First-principles data

* huntite-type GdFe3B4O12: HSE06+D3 volume 9.9 Å3/atom; vs lab value: volume = 9.87 Å³/atom (297 K, diffraction)
* EuLi2GeS4 (space group I-42m): r2SCAN+D3 volume 20.1 Å3/atom
* PtS (space group P42/mmc): r2SCAN+D3 volume 18.4 Å3/atom; vs lab value: volume = 18.36 Å³/atom (diffraction)
* BaPdI4O12 (space group P1): vdW-DF2 volume 18.3 Å3/atom; vs lab value: volume = 16.60 Å³/atom (293 K, diffraction)
* AlCuTe2 (space group I-42d): HSEsol volume 26.8 Å3/atom
* rhombohedral TaAgO3 (space group R3c): revPBE+D3 volume 12.2 Å3/atom; vs lab value: volume = 12.10 Å³/atom (diffraction)
* spinel Cr2CdO4 (space group Fd-3m): DFT (PBE) volume 11.7 Å3/atom; vs lab value: volume = 11.34 Å³/atom (diffraction)
* C15 ScIr2 (space group Fd-3m): vdW-DF2 volume 18.1 Å3/atom; vs lab value: volume = 16.53 Å³/atom (diffraction)